DFT results

Experiment gives unstrained InGaO3 (P63/mmc) a volume of 11.42 Å³/atom (diffraction). When hexagonal InGaO3 (P63/mmc) (-1.5% uniaxial strain along [11-20]) is calculated with PBEsol, the cell volume per atom is 11 Å³/atom.
When Au₂Cu₃AgIn₂ (C222, #21) is calculated with r2SCAN, the cell volume per atom is 16 Å³/atom.